| crystal | space group | system | experimental value | functional | remark | result |
|---|---|---|---|---|---|---|
| lithium ditungstate | P$\bar{1}$ | +1% biaxial strain in the (001) plane | unstrained Li2W2O7 (P-1): volume 12.26 Å³/atom (diffraction) | r2SCAN | - | volume per atom 12.5 Å³/atom |
| CsCl-type ruthenium aluminide | - | - | - | LDA | without LO-TO splitting | ω$_{max}$(Γ) 325 1/cm |
| MgCdHg$_{3}$S$_{5}$ | Imm2 | - | - | PBEsol | - | bulk elastic modulus 60 GPa |
| Hf6VSiC4 | P-6m2 | - | - | PBEsol | - | electronic DOS in a window of about ±0.4 eV centered on the Fermi energy 0.478 states/eV per atom; degree of spin polarisation around E$_{F}$ 16.18 %; highest spin magnetic moment among all atomic sites 1.013 μ_B |
| InGaBN$_{3}$ | I4mm | - | - | r2SCAN | - | volume per atom 10.2 Å³/atom |
| ordered Ge$_{0.5}$Si$_{0.5}$P | P3m1 | at 1 GPa | - | rVV10 | - | lattice constant a 3.603 Å; lattice parameter c 8.171 Å; density ρ 2.940 g cm⁻³; avg. NN distance r$_{NN}$ 2.314 Å; shortest P–neighbor distance in the first coordination shell 2.271 Å; largest P–ligand distance in the first coordination shell 2.413 Å |
| CdHgSn$_{2}$S$_{4}$ | P3m1 | - | - | PET-OMat-S (machine-learned potential) | doubtful: it relaxed to a cell whose proportions differ from the given one's by over 8% | formation energy per atom -0.26 eV/atom |
| PbSi$_{4}$CGe$_{4}$ | R3m | - | - | PET-MAD-S 1.6 (machine-learned potential) | - | single-crystal elastic constant C44 7.26 GPa; Poisson's ratio from the Hill-averaged bulk and shear moduli 0.328 |
| Be$_{3}$ZnO$_{3}$Te | Pm | - | - | PBEsol | - | Te-site bond length averaged over the 4 nearest neighbours 2.759 Å |
| LuIn$_{3}$ | Pm$\bar{3}$m | - | - | PBEsol | - | lowest zone-center optical phonon frequency (negative if imaginary) 89.53 1/cm |
| Ba$_{2}$TiSnO$_{6}$ | Fm$\bar{3}$m | +2.4% biaxial strain in the (001) plane | - | rigid-ion Morse (force field) | - | lowest zone-center optical phonon frequency (negative if imaginary) 117.7 1/cm |
| CdPbO$_{2}$ | P4mm | at 3 GPa | - | PBE0@PBE | - | calculated band gap 2.75 eV |
| Sn$_{2}$Si | Imma | +1% uniaxial strain along [010] | - | PET-MAD-S 1.6 (machine-learned potential) | - | volume per atom 29.8 Å³/atom |
| GeBiSbTe4 | - | free-standing 2D crystal, isotropic in-plane strain of +1% | - | PBEsol | - | E(ε) − E(0) 1.398 meV atom⁻¹; average in-plane stress (tensile positive) 1.058 N/m |
| BaRhAgIn$_{2}$ | I4mm | - | - | LAK | doubtful: it includes the strain energy of another functional's geometry | formation energy per atom -0.29 eV/atom |
| iron palladium | Pm$\bar{3}$m | - | FePd (CuAu (L1_0) type, ordered, P4/mmm): ordered moment 2.9 μB (for Fe, extrapolated to 0 K, neutron diffraction and magnetization) | PBEsol | not the ground state | electronic DOS in a window of about ±0.2 eV centered on the Fermi energy 1.506 states/eV per atom; avg. Fermi velocity v$_{F}$ 2.641 10⁵ m/s; degree of spin polarisation around E$_{F}$ -84.28 %; highest spin magnetic moment among all atomic sites 3.153 μ_B |